Computed values

Task: estimate the HSE06 result for Ca2NiPdO6 (space group R3).
Answer: computed bandgap energy 2.7 eV

Task: estimate the PBEsol result for Na2Hg2CaBi2 (space group R-3m) (+1% biaxial strain in the (0001) plane).
Answer: computed bandgap energy 0.0 eV

Measurements on Li3VO4 (Pmn21) find an optical gap of 3.87 eV (single crystal, UV-visible transmission edge).
Q: What does r2SCAN give for Li3VO4 (space group I-43m)?
A: The computed bandgap energy is 2.9 eV.

Task: estimate the HSE06 result for Pb2ZnS2Se (space group Cmc2_1).
Answer: computed bandgap energy 1.6 eV

Q: What does rev-vdW-DF2 give for Mo4Te7Se (space group Cm)?
A: The computed bandgap energy is 0.7 eV.

Q: What does PBEsol give for FePt2Ga (space group P4/mmm)?
A: The computed bandgap energy is 0.0 eV.

Q: What does r2SCANh give for BaZnO2 (space group P3_121)?
A: The computed bandgap energy is 3.7 eV.

Task: estimate the r2SCAN result for Pb3SnSe3Te (space group Amm2) (-3% biaxial strain in the (001) plane).
Answer: computed bandgap energy 0.0 eV

In the lab, unstrained NaLiZnS2 (alloy, P-3m1) shows a band gap of 3.41 eV (UV-Vis transmission).
Task: estimate the TPSSh result for NaLiZnS2 (space group P3m1) (in the unit cell of NaLiZnSe2).
Answer: computed bandgap energy 2.4 eV

Q: What does TPSS give for Sr2ScNbO6 (space group I4/m)?
A: The computed bandgap energy is 3.2 eV.

Q: What does HISS give for VWO5 (space group C2/c)?
A: The computed bandgap energy is 0.0 eV.

In the lab, Zn2PN3 (Cmc21) shows an optical gap of 3.7 eV (at an unstated temperature, by diffuse reflectance spectroscopy, on a powder).
Task: estimate the PBE0 result for wurtzite-derived Zn2PN3.
Answer: computed bandgap energy 4.9 eV

Q: What does HSE06 give for CsLaCdSe3 (space group Cmcm)?
A: The computed bandgap energy is 3.1 eV.

Q: What does HSE06+D3(BJ) give for C9H5N (space group P-1) (1 GPa)?
A: The computed bandgap energy is 3.8 eV.

Task: estimate the HISS result for Fe2Ir4Cu3 (space group C2/m).
Answer: computed bandgap energy 0.0 eV

Task: estimate the rVV10 result for C4H8N2O2Se (space group P-1) (3 GPa).
Answer: computed bandgap energy 1.9 eV

Q: What does PBE0@PBE give for LaSn2BiO6 (space group R-3)?
A: The computed bandgap energy is 2.8 eV.

Task: estimate the B3LYP result for C2H4Bi4 (space group Cc).
Answer: computed bandgap energy 1.4 eV

Task: estimate the PBEsol+DMFT result for LiNi2IO6 (space group R3).
Answer: computed bandgap energy 3.0 eV

Task: estimate the HSE06 result for Pb2YNbO6 (space group C2/m).
Answer: computed bandgap energy 3.1 eV

Q: What does PBEsol give for Pt3ZnPbSb (space group Cm)?
A: The computed bandgap energy is 0.0 eV.

Q: What does r2SCAN give for ordered Ga0.25Al0.75P0.5Sb0.5 (space group Amm2) (ε_[001] = -3%, uniaxial)?
A: The computed bandgap energy is 0.8 eV.

Task: estimate the HSE06 result for TiPt2Al (space group P4/mmm) (biaxial ε_∥ = -1%, (001) plane).
Answer: computed bandgap energy 0.0 eV

Task: estimate the HSEsol result for RuPtCu2Al2 (space group Fmm2).
Answer: computed bandgap energy 0.0 eV